Computed values

Calculations on NaLaRu2O6 [I-42m] (-0.8% biaxial strain in the (001) plane) with SevenNet-0 (machine-learned potential) yield an energy relative to the unstrained cell of 0.863 meV/atom and a mean in-plane stress, positive in tension of -1.439 GPa.
With DFT (r2SCAN), we obtain for ZrHfO4 [P-4m2] (at 6 GPa) a volume of 10.8 Å³/atom.
With DFT (PBEsol), we obtain for TiMoSeS [P3m1] (+1.5% uniaxial strain along [11-20]) a mean transverse strain of -0.419 %.
Calculations on GaAlPAs [P3m1] (+0.5% biaxial strain in the (0001) plane) with DFT (PBEsol) yield a lowest optical phonon at the zone centre (negative if imaginary) of 50.53 cm⁻¹.
With PBE+rVV10L, we obtain for 4H-Ge (+2.25% biaxial strain in the (0001) plane) (remark: doubtful) an energy relative to the unstrained cell of 10.23 meV/atom.
With DFT (r2SCAN), we obtain for SbCrF7 [P21/m] a largest spin moment on one atom of 3.710 μB.
Measurements on K2Se (Fm-3m) find a volume of 37.69 Å³/atom (diffraction). Calculations on antifluorite K2Se [Fm-3m] with DFT (r2SCAN) yield a volume of 37.7 Å³/atom.
In the lab, SiC (R3m) shows a volume of 10.34 Å³/atom (diffraction). Calculations on rock-salt SiC [Fm-3m] with DFT (LDA) yield a volume of 8.0 Å³/atom.
Calculations on Al3C2Si [P63/mmc] with SevenNet-l3i5 (machine-learned potential) (remark: doubtful: it relaxed to a cell whose proportions differ from the given one's by over 8%; without LO-TO splitting) yield a highest zone-center phonon of 683 cm-1.
With PET-OMat-S (machine-learned potential), we obtain for W2MoO9 [P4/mmm] (at 4 GPa) a volume of 13.9 Å³/atom.
Calculations on RuIrGe [P63/mmc] with PW91 yield a volume of 14.6 Å³/atom.
Calculations on PbHgSSe [P4/mmm] with DFT (LDA) yield a density of states within about 0.2 eV of the Fermi level of 0.245 states/eV per atom and a mean Fermi velocity of 6.811 10⁵ m/s.